neodymium gadolinium gold oxide (Nd2GdAuO6) (P-1) was studied in r2SCAN, where its atomic volume equals 15 Å3/atom.
Within r2SCAN, BaSrAg5Al5 (Amm2) is found to have an atomic volume of 22 Å3/atom.
Within r2SCAN, Mg3Ir4Al intermetallic (P4/mmm) is found to have an atomic volume of 14 Å3/atom.
Within r2SCAN, zirconium vanadium arsenide (Zr6VAs2) (P-62m) is found to have an atomic volume of 20 Å3/atom.
strontium iron iridium oxide (SrFeIrO5) (P-1) was studied in r2SCAN+U, where its atomic volume equals 13 Å3/atom.
Within r2SCAN+U, lanthanum iron americium oxide (LaFe2AmO6) (Pmn2_1) is found to have an atomic volume of 12 Å3/atom.
Within r2SCAN, lanthanum ruthenium silicide (La3RuSi2) (Pnma) is found to have an atomic volume of 26 Å3/atom.
Within r2SCAN+rVV10, cubic Br6K2Re is found to have an atomic volume of 30 Å3/atom. When Br6K2Re (Fm-3m) is measured, the volume is 31.65 Å³/atom (diffraction).
Within r2SCAN, In3Sn2 (Immm) is found to have an atomic volume of 27 Å3/atom.
Within r2SCAN+rVV10, CrSbTe3 (Pnma) is found to have an atomic volume of 29 Å3/atom.
Ti3PtN (I4/mcm) was studied in r2SCAN, where its atomic volume equals 14 Å3/atom.
LaIrAl4 intermetallic (Pmma) was studied in r2SCAN, where its atomic volume equals 19 Å3/atom.
Within r2SCAN+rVV10, Na3MnNp2Se6 (C2/m) is found to have an atomic volume of 25 Å3/atom.
Tl2WOCl5 (I4mm) was studied in r2SCAN+U+rVV10, where its atomic volume equals 25 Å3/atom.
Within r2SCAN, lithium magnesium plutonium oxide (Li2Mg3PuO6) (C2/m) is found to have an atomic volume of 10 Å3/atom.
Sr8La3Ru3O21 (P1) was studied in r2SCAN, where its atomic volume equals 15 Å3/atom.